Simulation summary

SrO2 (I4/mmm), at p = 4 GPa | PET-OMat-S (machine-learned potential) | mean atomic volume: 13.8 Å3/atom [experiment: SrO2 (I4/mmm) at ambient pressure: volume 13.76 Å³/atom (diffraction)]
Mg5Zn2O7 (C2/m), +3% uniaxial strain along [010] | HSE06@PBE | calculated smallest direct gap: 5.243 eV
GeSi3 (P-4m2), under biaxial strain of -4.5% in the (001) plane, other dimensions fixed | PET-OMat-S (machine-learned potential) (remark: without LO-TO splitting) | ω_max(Γ): 527 cm^-1 [experiment: Si0.75Ge0.25 (diamond-type random alloy, Fd-3m): highest zone-centre phonon 502 cm⁻¹ (film, 300 K, Raman scattering)]
ZrTi4N5 (R-3m) | BLYP | N(E) within ~0.2 eV of E_F: 0.432 states/eV per atom
CsPd2F5 (Imma), ε_biax = +2.25% in the (001) plane | DFT-PBE | cell parameter a: 6.520 angstrom | lattice constant b: 8.280 angstrom | c: 11.13 angstrom | theoretical density: 4.873 g cm⁻³ | average nearest-neighbour interatomic distance: 2.216 angstrom | min. Cs–1NN distance: 3.189 angstrom [experiment: CsPd2F5 (Imma): a = 6.473, b = 7.853, c = 10.718 Å (diffraction, on the paper's own axes)]
NaBi (P4/mmm), at 1.5 GPa | DFT-PBE | N(E) within ~0.2 eV of E_F: 0.343 states/eV per atom | average v_F: 11.10 10⁵ m/s
Cd2Zn2S3Se (P3m1), +3.6% uniaxial deformation along [1-100], cell otherwise fixed | PBE+D3(BJ) | calculated smallest direct gap: 0.785 eV
SnSi3Ge4 (R3m), ε_biax = -2.25% in the (0001) plane | DFT-PBEsol | N(E) within ~0.2 eV of E_F: 0.103 states/eV per atom
IrCo3Si4 (R3), +2% uniaxial strain along [0001] | rVV10 | mean atomic volume: 11.9 Å3/atom
Ti5CN4 (I4/m), ε_biax = +1.6% in the (001) plane | DFT-r2SCAN | cell parameter a: 6.847 angstrom | c: 4.216 angstrom | theoretical density: 5.165 g cm⁻³ | average nearest-neighbour interatomic distance: 2.109 angstrom | min. Ti–1NN distance: 2.108 angstrom | distance from Ti to its farthest first-shell neighbor: 2.208 angstrom
HfVB2 (Pmn21) | DFT (LDA) | N(E) within ~0.2 eV of E_F: 0.416 states/eV per atom
RuSi2 (Fm-3m), on the lattice of CoSi2 | DFT-PBE | lowest q = 0 optical phonon frequency ν_opt (minus sign if imaginary): 375.3 cm^-1
B8 AlAs | GFN1-xTB (tight binding) (remark: doubtful: it relaxed to a cell whose proportions differ from the given one's by over 8%) | bulk modulus B: 85 GPa [experiment: bulk modulus 73 GPa (NiAs type, high-pressure phase, extrapolated to zero pressure, EDXD)]
CsPbClI2 (Pmmm), at 2 GPa | DFT-HSE06 | calculated band gap: 3.08 eV
MgIn3 (Pm-3m) | DFT-PBEsol | mean atomic volume: 24.0 Å3/atom
cubic TaC, at p = 3 GPa | PET-OMAD-S (machine-learned potential) | bulk modulus B: 320 GPa [experiment: TaC (Fm-3m) at ambient pressure: bulk modulus 330 GPa (298 K, isothermal)]
In4SiO8 (C2/m), at 1.5 GPa | rev-vdW-DF2 | m_e*: 0.22 m_e
spinel Y2CdSe4 | BLYP | calculated band gap: 0.67 eV
vacancy-ordered double perovskite Rb2SnBr6 (Fm-3m), cell parameters taken from Cs2SnBr6 | DFT-PBEsol (remark: doubtful) | average high-frequency dielectric constant: 3.440 | orientationally averaged refractive index in the long-wavelength limit: 1.855
AlGaPAs (Pmc21), shear strain of +2.4% between the [001] and [010] directions | PBE+D3(BJ) | m_h* (harmonic average over directions): 0.265 m_e
FePt2Co (P4/mmm) | DFT (LDA) | net spin moment: 1.35 Bohr magnetons per atom
Mg4AgBi2Sb3 (Pm) | PET-OMAD-S (machine-learned potential) | bulk modulus B: 39 GPa
PbSnO2 (Pmma) | PBE+D3(BJ) | mean atomic volume: 19.1 Å3/atom
TiRuIr2O8 (Cmm2), ε_[010] = +0.8%, uniaxial | SCAN | N(E) within ~0.4 eV of E_F: 0.455 states/eV per atom